Computed values

r2SCAN+rVV10 gives sulvanite-type Cu3TaS4 in P-43m a cell volume per atom of 20 A^3/atom.
r2SCAN+rVV10 gives As1 Br2 Hg2 Rb1 in P-4m2 a cell volume per atom of 33 A^3/atom.
r2SCAN meta-GGA predicts that KLuF4 in Pmma has a cell volume per atom of 17 A^3/atom.
vdW-DF3-opt2 predicts that monoclinic ScOF in P21/c has a cell volume per atom of 11 A^3/atom. Experiment gives it a volume of 11.46 Å³/atom (diffraction).